Computed values

At the PBE+D3(BJ) level, monoclinic W$_3$S$_5$Se (No. 8) (remark: without LO-TO splitting) shows a highest zone-center phonon frequency of 423 cm⁻¹. According to r2SCAN, a two-dimensional structure of Zn$_3$CoBr$_8$ has an ionization potential of 6.97 eV. According to optB86b-vdW, a two-dimensional structure of In$_3$SbTe$_6$ (remark: doubtful) has an electron affinity of 5.20 eV. According to PET-MAD-S 1.6 (machine-learned potential), SnCa2PCl3 (P4/mmm) has an elastic constant C44 of 11.48 GPa. According to PBEsol, tetragonal Mo$_5$RuAl$_2$ (No. 115) has a volume of 14.7 Å³ per atom. At the PET-OMAD-S (machine-learned potential) level, hexagonal Ta$_5$Si$_3$ (No. 193) (-2% biaxial strain in the (0001) plane) shows a volume of 15.3 Å³ per atom. In experiments on unstrained Ta5Si3 (I4/mcm), the volume is 15.44 Å³/atom (diffraction). At the PBE+D3(BJ) level, hexagonal WPCl (No. 187) shows a density of states within about 0.2 eV of the Fermi level of 0.650 states/eV per atom. According to r2SCAN, rhombohedral Cs$_2$TlVF$_6$ (No. 166) has a calculated gap between filled and empty bands at the mesh's k-points, which can be wider than the band gap (0 if under 0.1 eV) of 1.13 eV. At the GLLB-SC level, monoclinic Zn$_5$Ge$_3$O$_8$ (No. 8) (at 1 GPa) shows a mean electron effective mass of 0.26 electron masses. According to LDA, rhombohedral ZrTa$_3$AlC$_5$ (No. 160) has a volume of 10.9 Å³ per atom. At the PBE level, hexagonal MnB$_2$ (No. 191) (+4.5% shear strain between [11-20] and [0001]) (remark: not the ground state) shows a net magnetic moment of 0.60 μB per atom. Experiment gives unstrained MnB2 (AlB2 type, P6/mmm) a saturation moment per atom of 0.0833 μB (bulk magnetic measurements). At the MACE-MPA-0+D3(BJ) (machine-learned potential) level, ZnSnO3 (R3m) shows a bulk modulus of 163 GPa.